{"compound": "Ti11B18C2", "space_group": "P-6m2, no. 187", "method": "r2SCAN", "volume [Å³ per atom]": 8.7}
{"compound": "Ti5NiN", "space_group": "Cmcm, no. 63", "method": "r2SCAN", "volume [Å³ per atom]": 14.4}
{"compound": "Bi3InTe6", "space_group": "P2_1/c, no. 14", "system": "non-spin-polarized", "method": "r2SCAN+rVV10", "volume [Å³ per atom]": 35.5}
{"compound": "FeIn2SiSe6", "space_group": "P2_12_12, no. 18", "method": "r2SCAN+rVV10", "volume [Å³ per atom]": 26.6}
{"compound": "Mn2Pd3S6", "space_group": "P-3m1, no. 164", "method": "r2SCAN", "volume [Å³ per atom]": 20.9}
{"compound": "Mg3FeInN4", "space_group": "Pbcn", "method": "r2SCAN", "volume [Å³ per atom]": 12.9}
{"compound": "SrCuScSe3", "space_group": "Cmcm, no. 63", "method": "r2SCAN+rVV10", "volume [Å³ per atom]": 22.3}
{"compound": "MnFeCo", "space_group": "Cmcm", "method": "r2SCAN", "volume [Å³ per atom]": 12.2}
{"compound": "PtSn3O5", "space_group": "Pm, no. 6", "method": "r2SCAN+rVV10", "volume [Å³ per atom]": 12.9}
{"compound": "Cs4Pt(N3)2", "space_group": "I-42d, no. 122", "method": "r2SCAN+rVV10", "volume [Å³ per atom]": 26.5}
{"compound": "Cu3TcO4", "space_group": "P-43m", "method": "r2SCAN+U", "volume [Å³ per atom]": 12.3}
{"compound": "SnVO2", "space_group": "Pc", "method": "r2SCAN+U+rVV10", "volume [Å³ per atom]": 14.8}
{"compound": "zinc-blende Sn0.5Si0.5", "method": "r2SCAN", "volume [Å³ per atom]": 27.2}
{"compound": "Cr2WSe5", "space_group": "C2/m", "method": "r2SCAN+rVV10", "volume [Å³ per atom]": 20.2}
{"compound": "TiSbTe4", "space_group": "C2/m", "method": "r2SCAN+rVV10", "volume [Å³ per atom]": 30.5}
{"compound": "LuGa3O6", "space_group": "C2/c", "method": "r2SCAN+rVV10", "volume [Å³ per atom]": 11.3}
{"compound": "LaGaO3", "space_group": "P2_1/m, no. 11", "method": "r2SCAN", "volume [Å³ per atom]": 14.7, "lab value": "LaGaO3 (Pnma): volume = 11.78 Å³/atom (diffraction)"}
{"compound": "InReS3", "space_group": "R3, no. 146", "method": "r2SCAN+rVV10", "volume [Å³ per atom]": 24.6}
{"compound": "GaHfSbO6", "space_group": "Pc", "method": "r2SCAN+rVV10", "volume [Å³ per atom]": 11.0}
{"compound": "Ni2SiTe4", "space_group": "P3m1, no. 156", "method": "r2SCAN+rVV10", "volume [Å³ per atom]": 24.2}
{"compound": "Mg2(SO4)S", "space_group": "Pna2_1, no. 33", "method": "r2SCAN", "volume [Å³ per atom]": 15.9}
{"compound": "TiSn3Sb5", "space_group": "Pm, no. 6", "method": "PBEsol", "volume [Å³ per atom]": 26.5}
{"compound": "K4Fe3GaO8", "space_group": "Cc, no. 9", "method": "PBE0", "volume [Å³ per atom]": 15.3}
{"compound": "Ba2Ru2ZnSb4", "space_group": "P-1, no. 2", "method": "r2SCAN", "volume [Å³ per atom]": 28.2}